Simulation summary

Formula	Space group	Case	Functional	Remark	Result	experimental value
L10 VRh	-	9 GPa	WC	-	density of states within about 0.2 eV of the Fermi level 1.055 states/eV per atom; mean Fermi velocity 4.520 10⁵ m/s	-
Ca<sub>4</sub>NiSe<sub>5</sub>	R-3m	-	PBEsol	doubtful	hole mass (harmonic mean over directions) 0.698 m_e	-
TiNb5Ga2C2	Amm2	-	PBEsol+DMFT	-	largest lasting moment of a d shell in the paramagnet 0.110 μB; largest instantaneous moment of a d shell 1.711 μB; mass enhancement of the quasiparticles 1.107	-
Hg<sub>3</sub>TeSe<sub>2</sub>	Cmc2<sub>1</sub>	[001] axis strained uniaxially by -3%	GAM	-	energy relative to the unstrained cell 4.901 meV/atom; uniaxial stress, positive in tension -1.400 GPa	-
Sc<sub>3</sub>RhCu<sub>2</sub>Al<sub>3</sub>	P-62m	-	r²SCAN	-	volume 16.9 Å³/atom	-
TiNi<sub>3</sub>	Fm-3m	-	HSE06	doubtful: it includes the strain energy of another functional's geometry	energy of formation -0.23 eV/atom	TiNi3 (P63/mmc): formation enthalpy -140.3 kJ/mol
Sr<sub>2</sub>SnI<sub>6</sub>	R-3m	-	HSE06+D3	-	computed smallest direct gap 2.864 eV	-
AgC2N3	Pnma	at 8 GPa	PET-MAD-S 1.6 (machine-learned potential)	-	volume 11.5 Å³/atom	AgC2N3 (Pnma) at ambient pressure: volume 14.53 Å³/atom (diffraction)
indium sulfide (In<sub>2</sub>S<sub>3</sub>)	R-3m	-	vdW-DF	-	computed band gap 0.63 eV	In2S3 (β, I41/amd): band gap 2.0 eV (direct)
V7Rh	I4/mmm	-3% biaxial strain in the (001) plane, other dimensions held	LAK	doubtful: the average over energy may be far from the value at the Fermi level itself, and can even change the other way	density of states within about 0.2 eV of the Fermi level 0.789 states/eV per atom	-
TiMo<sub>2</sub>Al<sub>2</sub>	P4/mbm	-	SevenNet-l3i5 (machine-learned potential)	doubtful: it relaxed to a cell whose proportions differ from the given one's by over 8%	elastic constant C44 114.0 GPa; Poisson's ratio (Hill average) 0.290; longitudinal speed of sound in a polycrystal 6.684 km/s; transverse speed of sound in a polycrystal 3.632 km/s; elastic Debye temperature 484.7 K	-
Pb<sub>4</sub>Ga<sub>4</sub>GeS<sub>12</sub>	P-42<sub>1</sub>c	+2.4% (001) biaxial strain	GW (G0W0 from PBE)	-	computed band gap 3.04 eV	unstrained Pb4Ga4GeS12 (tetragonal, P-421c): band gap 2.35 eV (approximate)
argyrodite Li<sub>6</sub>PO<sub>5</sub>Cl	-	-	PBEsol	doubtful	hole mass (harmonic mean over directions) 2.902 m_e	-
Nb<sub>3</sub>ZrSi<sub>2</sub>Sn<sub>2</sub>	P-6m2	-	HSE06	-	volume 19.5 Å³/atom	-
FeSi-type PdAl	-	-	HISS+SOC	-	computed band gap 0.00 eV	-
MgAu<sub>2</sub>Ga	P6<sub>3</sub>/mmc	-	LDA (VWN)	-	computed band gap 0.00 eV	-
silver cyanide (AgCN)	P6mm	-	PET-MAD-S 1.6+D3(BJ) (machine-learned potential)	doubtful: it relaxed to a cell whose proportions differ from the given one's by over 8%	volume 17.0 Å³/atom	-
Hg<sub>4</sub>As<sub>3</sub>P<sub>5</sub>	P1	-	optB88-vdW	doubtful: it includes the strain energy of another functional's geometry	energy of formation 0.14 eV/atom	-
WCo<sub>3</sub>	Pm-3n	-	PBEsol	-	elastic constant C44 46.36 GPa; largest spin moment on one atom 0.963 μB; Poisson's ratio (Hill average) 0.378; longitudinal speed of sound in a polycrystal 5.427 km/s; transverse speed of sound in a polycrystal 2.403 km/s; elastic Debye temperature 356.3 K	-
TiWCo2Si4	P2/m	-	r²SCAN	-	density 7.388 g/cm³; mean distance to the nearest neighbour 2.388 Å; lattice constant a 5.081 Å; lattice constant b 2.845 Å; lattice constant c 7.182 Å; β of the conventional cell 90.01 °	-
C<sub>8</sub>H<sub>26</sub>Al<sub>2</sub>N<sub>4</sub>	P-1	+1% (001) biaxial strain	r2SCAN+D3(BJ)-ATM	-	mean electron mass 1.18 m_e	-
Al<sub>5</sub>N<sub>3</sub>PAs	R3m	-	PBEsol	-	density of states within about 0.2 eV of the Fermi level 0.172 states/eV per atom	-
BiGaWO6	P312, trigonal	-	PBEsol	-	mean electron mass 0.68 m_e	-
Fe<sub>2</sub>Pd<sub>3</sub>Ni<sub>3</sub>	Pmmm	biaxially strained by -3% in the (001) plane, cell otherwise fixed	PBEsol	-	density of states within about 0.2 eV of the Fermi level 0.809 states/eV per atom; spin polarisation near the Fermi level -61.78 %; largest spin moment on one atom 2.990 μB; magnetocrystalline anisotropy (positive for an easy axis) 0.037 meV/atom; magnetocrystalline anisotropy per volume (positive for an easy axis) 0.514 MJ/m³; orbital moment of the most magnetic element 0.060 μB	-
MgCu2Cl6	C2/m	-	rVV10	without LO-TO splitting	top optical phonon 331 cm-1	-
TiHfMn<sub>4</sub>	P-3m1	-	SevenNet-0 (machine-learned potential)	-	elastic constant C44 24.80 GPa; Poisson's ratio (Hill average) 0.417; longitudinal speed of sound in a polycrystal 4.961 km/s; transverse speed of sound in a polycrystal 1.872 km/s; elastic Debye temperature 265.9 K	-
C4H11NO2Te	Pmn21	-	SevenNet-0+D3(BJ) (machine-learned potential)	doubtful: it relaxed to a cell whose proportions differ from the given one's by over 8%; without LO-TO splitting	top optical phonon 3079 cm-1	-
RuCo<sub>3</sub>Ni<sub>3</sub>	R3m	-	SevenNet-0 (machine-learned potential)	-	energy of formation 0.09 eV/atom	-
LiGe<sub>2</sub>	R-3m	uniaxially strained by +3% along [0001], zero transverse strain	r²SCAN	-	mean distance to the nearest neighbour 2.578 Å	-
BC<sub>2</sub>V<sub>6</sub>	R-3	+1% (0001) biaxial strain	SevenNet-0 (machine-learned potential)	-	volume 11.2 Å³/atom	-
Hf<sub>2</sub>IrSi<sub>2</sub>	C2/m	-	r²SCAN	-	energy of formation -1.00 eV/atom	-
Lu<sub>2</sub>ScNbO<sub>7</sub>	Cmcm	-	r²SCAN	-	volume 12.3 Å³/atom	-